Calculated properties

At the PET-OMat-S (machine-learned potential) level, MnFe3B4 (space group Pm) (-2% biaxial strain in the (001) plane) shows a volume of 7.9 Å³ per atom. At the MACE-MPA-0 (machine-learned potential) level, orthorhombic B4 Ta1 Zn1 (space group Pmmm, orthorhombic) (remark: doubtful: it relaxed to a cell whose proportions differ from the given one's by over 8%) shows a bulk modulus of 247 GPa. According to PBE, hexagonal Ir3 La1 Si2 (space group P6/mmm, hexagonal) has a density of states within about 0.2 eV of the Fermi level of 0.314 states/eV per atom. According to LDA, h-ScN (space group P6₃/mmc, hexagonal) has a shear modulus (Hill average) of 73.38 GPa, a Young's modulus (Hill average) of 194.2 GPa and a Poisson's ratio (Hill average) of 0.323. According to LDA, trigonal As1 Ga1 In2 Sb2 (space group P3m1, trigonal) has a volume of 29.9 Å³ per atom. According to PBEsol, CaCr2PAs (space group P3m1) (at 4 GPa) has a magnetic moment of 0.06 μB per atom. At the PBEsol level, rhombohedral Al1 Ga1 N2 (space group R3m, rhombohedral) (under 1.5 GPa pressure) shows a lattice constant a of 3.130 Å, a lattice constant c of 15.33 Å, a density of 4.777 g/cm³, a mean distance to the nearest neighbour of 1.900 Å and a mean distance from the Ga site to its 4 nearest neighbours of 1.936 Å. At the PBE level, tetragonal Al1 Lu2 O6 Sc1 (space group P4/mmm, tetragonal) shows a volume of 11.4 Å³ per atom. According to LDA, NaTl-type LiAl has a density of states within about 0.2 eV of the Fermi level of 0.172 states/eV per atom and a mean Fermi velocity of 5.418 10⁵ m/s. At the Stillinger-Weber (force field) level, wurtzite GaN (space group P6₃mc, hexagonal) ((0001)-plane biaxial strain: +1%) shows a volume of 11.6 Å³ per atom. In the lab, unstrained GaN (P63mc) shows a volume of 11.52 Å³/atom (diffraction). At the SevenNet-l3i5 (machine-learned potential) level, orthorhombic Ge1 Hf2 O6 (space group Immm, orthorhombic) shows a volume of 10.5 Å³ per atom. According to SevenNet-0 (machine-learned potential), orthorhombic Ge1 O3 Si1 (space group Amm2, orthorhombic) has a volume of 12.4 Å³ per atom.